Formula	Space group	experimental value	Functional	E_form [eV atom⁻¹]
zincblende cadmium(II) selenide	-	CdSe (α (hexagonal), P63mc): formation enthalpy -136 kJ/mol (298 K)	r2SCAN+rVV10	-0.73
Zn3WN4	Pmn21	-	DFT-HSE06	-0.29
AgCd2GaS4	Pmn21	-	r2SCAN+rVV10	-0.70
Sc6Ni2Si	Immm	-	DFT-r2SCAN	-0.43
tetragonal barium titanium oxide	-	formation enthalpy -1659.8 kJ/mol (298 K)	DFT-HSE06	-3.23
orthorhombic barium silicide	-	formation enthalpy -140 kJ/mol (powder, Knudsen effusion vapour pressures)	DFT-r2SCAN	-0.46
Y3ThMn4Si4	#99	-	DFT-r2SCAN	-0.64
TlCrSnS4	#6	-	r2SCAN+rVV10	-0.73
La3HfPd12	#229	-	DFT-r2SCAN	-0.83
Mg4GeSi	#166	-	DFT-HSE06	-0.26
MnCo5Ga4	#123	-	DFT-r2SCAN	-0.20
Ba2GaGeN	P21/m	-	DFT-r2SCAN	-0.76